sulvanite Cu3NbS4 [P-43m], neutral Nb vacancy, 32-atom cell
functional: LDA+U
total spin magnetic moment of the cell: 0.998 μB
maximum site-projected spin moment: 0.110 μB

high-temperature clinoenstatite (MgO₃Si), (001) surface, t_film = 7.4 Å
functional: DFT-LDA
valence band maximum below the vacuum level: 6.20 eV

LiCH₃S₃ [Pna2₁], neutral H monovacancy (site 3 of 3), 64-atom cell, chemical potentials of the pure elements
functional: PBE+D4
remark: doubtful: it includes the strain energy of another functional's geometry
formation energy: 1.66 eV

barium zirconium titanium oxide (Ba₂ZrTiO₆) [Fm3̄m]
functional: GGA-PBEsol
average high-frequency dielectric constant: 5.700

ordered Cd₀.₅Zn₀.₅S [R3m], (112̄0) surface, t_film = 8.0 Å
functional: DFT-LDA
calculated minimum direct band gap: 1.821 eV

spinel ZnGa2O4 [Fd-3m], neutral Ga vacancy, 28-atom cell, from the pure elements
functional: SevenNet-0 (machine-learned potential)
formation energy: 8.82 eV

AlAs₄In₄N₂Sc [P3m1]
functional: PBE+rVV10L
calculated bandgap: 0.00 eV

cotunnite-type CaH2 [Pnma], Cu substituting for Ca, 1 in 8
functional: optB86b-vdW
remark: doubtful: it includes the strain energy of another functional's geometry
energy of substitution: 3.63 eV

cesium rubidium manganese fluoride (CsRbMnF₆) [F4̄3m]
functional: GGA-PBEsol
maximum site-projected spin moment: 2.697 μB

iron cobalt nickel boride (Fe₆CoNiB₈) [Pm]
functional: MACE-MPA-0 (machine-learned potential)
bulk modulus B_0: 250 GPa

CdAsSe3 [R-3]
functional: r2SCAN+D3(BJ)
formation enthalpy: -0.30 eV/atom

PdS₃Se₃Ta₂, P-on-Se substitution (site 1 of 3) in a sheet, sublattice concentration 1/9
functional: PET-MAD-S 1.6 (machine-learned potential)
energy of substitution: 1.45 eV

C₄GeSi₄Sn [Cm], In-on-Si substitution (site 1 of 4), sublattice concentration 1/12
functional: r²SCAN
remark: doubtful
density of states within about 0.4 eV of the Fermi energy: 0.041 states/eV per atom

ordered MoSe₀.₂₅Te₁.₇₅ [P3m1], Sb-on-Te substitution (site 6 of 7), 4.76% Sb doping
functional: rev-vdW-DF2
calculated energy gap between occupied and unoccupied states: 0.000 eV
calculated largest eigenvalue gap in the neighborhood of the Fermi level: 0.213 eV

spinel MnO₄Ti₂
functional: GGA-PBE
calculated bandgap: 0.00 eV

Fe3Ni5B4 [Pm]
functional: r²SCAN
density of states within about 0.4 eV of the Fermi energy: 0.570 states/eV per atom
spin polarization near the Fermi level: -44.43 %
maximum site-projected spin moment: 2.556 μB

MoNi, (001) film, about 11 Å thick ({001} on the underlying tetragonal axes)
functional: r²SCAN
workfunction: 4.20 eV

Ge₂SeSnTe₂ [P3m1], (112̄0) surface, t_film = 6.3 Å
functional: HSE06@PBE
calculated minimum direct band gap: 1.344 eV

TaRuCoAl [P4mm], (110) surface, 4.4 Å film
functional: MACE-MPA-0 (machine-learned potential)
surface energy γ: 2.00 J/m2

BAlP2 [R3m], (11-20) surface, 5.3 Å film
functional: HSE
calculated minimum direct band gap: 1.427 eV

ordered Cd₀.₆Zn₀.₄S [Cm], (010) surface, t_film = 7.9 Å
functional: GGA-PBEsol
valence band maximum below the vacuum level: 6.00 eV

scandium zinc indium oxide (ScZnInO₄) [R3m], (112̄0) surface, t_film = 6.8 Å
functional: GGA-PBEsol
CBM depth below vacuum: 3.62 eV

gallium aluminum antimonide (GaAl₂Sb₃) [Imm2], (010) surface, t_film = 13.0 Å
functional: r²SCAN
CBM depth below vacuum: 4.11 eV

SnSSe [Imma], (110) surface, 10.6 Å film
functional: r²SCAN
CBM depth below vacuum: 5.19 eV

Be₄La₂O₁₀ScY [P1]
functional: HSEsol
remark: doubtful: it includes the strain energy of another functional's geometry
alloy formation enthalpy from the Cc parent compounds Be₂LaYO₅ and Be₂LaScO₅: 9.989 meV/atom

alpha-GeTe [R3m], neutral Ge self-interstitial, (0001)-oriented, in-plane biaxial strain of -1.6%, supercell size 32 atoms
functional: GGA-PBEsol
calculated energy gap between occupied and unoccupied states: 0.000 eV

vacancy-ordered double perovskite Cs2SnCl6 [Fm-3m], (110) surface, 14.6 Å film
functional: vdW-DF-cx
CBM depth below vacuum: 4.51 eV

2H-WTe2 [P63/mmc]
functional: rev-vdW-DF2
volume: 25.7 Å3/atom

intermetallic MgAl₅ [C2/m], (010) surface, t_film = 8.8 Å
functional: GGA-PBEsol
density of states within about 0.2 eV of the Fermi energy: 0.438 states/eV per atom

half-Heusler AuMnSn, neutral Au monovacancy, 24-atom supercell
functional: vdW-DF2
density of states within about 0.4 eV of the Fermi energy: 0.363 states/eV per atom
spin polarization near the Fermi level: 12.50 %
maximum site-projected spin moment: 4.069 μB

Bi₂STe₂ [R3̄m], ultrathin sheet, 2-layer
functional: r²SCAN
calculated minimum direct band gap: 0.820 eV
measured: bulk Bi2STe2 (R-3m): band gap = 0.22 eV (polycrystal, from the Seebeck coefficient against temperature)

InGa2As3 [P3m1], (11-20) surface, 4.2 Å film
functional: GGA-PBE
mean nearest-neighbour distance: 2.477 Å
slab thickness between the outermost nuclei: 2.867 Å
minimum distance between any two atoms: 2.440 Å